Simulation summary

According to GFN1-xTB (tight binding), GeSi5N8 [Pm] (+2.4% (010) biaxial strain, out-of-plane dimension fixed) has a calculated band gap of 3.18 eV.
According to rev-vdW-DF2, MoReS4 [P-6m2] (at p = 2 GPa) has a lattice constant a of 3.140 Å, a lattice constant c of 11.91 Å, a density of 6.698 g/cm³, a mean distance to the nearest neighbour of 2.403 Å, a shortest distance from Mo to its first shell of neighbours of 2.403 Å and a longest distance from Mo to its first shell of neighbours of 2.403 Å.
At the GGA-PBEsol level, NaAlH4 [P42/nmc] (remark: doubtful) shows a volume of 12.6 Å³/atom. Measurements on NaAlH4 (I41/a) find a volume of 11.92 Å³/atom (diffraction).
According to GGA-PBEsol, Nb2SiN [P4/mmm] has a lowest optical phonon at the zone centre (negative if imaginary) of -162.1 cm⁻¹.